We ran HSE06@PBE on InGaS2 (indium gallium sulfide) (P-3m1, no. 164) ((0001) in-plane biaxial strain of -0.75%) and found that its theoretical smallest direct gap is 1.960 eV.

We ran MACE-MPA-0 (machine-learned potential) on the Fe-Mn-Ni compound FeMnNi2 (F-43m, no. 216) (remark: not the ground state) and found that its formation energy is 0.1 eV/atom.

We ran DFT (PBEsol) on VN (P63/mmc) (at 9 GPa) and found that its theoretical band gap is 0.0 eV. As measured, VN (NaCl type, Fm-3m) at ambient pressure has a band gap of 0 eV (a metal, no gap).

We ran rVV10 on SnSO4 (Pnma) (at 6 GPa) and found that its lattice constant a is 8.237 Å, its lattice constant b is 5.298 Å, its lattice constant c is 6.805 Å, its density is 4.804 g/cm³, its mean distance to the nearest neighbour is 1.657 Å and its shortest distance from O to its first shell of neighbours is 1.480 Å. In experiments on SnSO4 (Pnma), a = 8.799, b = 5.319, c = 7.115 Å (diffraction, on the paper's own axes). In experiments on SnSO4 (Pnma) at ambient pressure, the density is 4.15 g/cm³ (experimental, not X-ray).

When GaIn3N4 (gallium indium nitride) (P3m1, no. 156) (in the unit cell of GaY3N4) is calculated with DFT (PBE), the mean distance to the nearest neighbour is 2.150 Å and the mean distance from the In site to its 4 nearest neighbours is 2.242 Å.

When CoSe (cobalt selenide) (P63/mmc, no. 194) (uniaxial [0001] strain of -3.6%, laterally clamped) is calculated with PET-OMat-S (machine-learned potential), the lowest optical phonon at the zone centre (negative if imaginary) is 69.64 cm⁻¹.

When ScAlN2 (P3m1) is calculated with DFT (r2SCAN) (remark: without LO-TO splitting), the highest zone-center phonon is 685 cm-1.

When Ta3Nb3C2N (P3, no. 143) is calculated with DFT (r2SCAN), the formation energy is -0.8 eV/atom.